Simulation summary

According to GGA-PBEsol, IrCu2Al3 in Fmm2 (at 6 GPa) has a volume of 13 Å³/atom. According to GGA-PBEsol, Ge₂HfTiO₆ in Fm3̄m, cubic has a volume of 12 Å³/atom. Experimentally, unstrained PtSi (Pnma) has a volume of 14.79 Å³/atom (diffraction). According to GGA-PBE, orthorhombic PtSi in Pnma (+1% uniaxial strain along [010]) has a volume of 15 Å³/atom. Experimentally, YN (Fm-3m) has a volume of 14.50 Å³/atom (diffraction). At the rSCAN level, YN in P63/mmc shows a volume of 17 Å³/atom.